Calculated properties

crystal; space group; method; result; lab value
Zn2AuGaTe4; I-42m; r2SCAN and r2SCAN+rVV10; "max. EO coefficient rij 6.58 pm/V; max. electro-optic FOM (n³r) 220 pm/V; largest n³r divided by the dielectric constant along the field 17.0 pm/V"; -
CsCl-type SrO; -; r2SCAN meta-GGA; volume 15 Å³/atom; SrO (Fm-3m): volume = 17.18 Å³/atom (diffraction)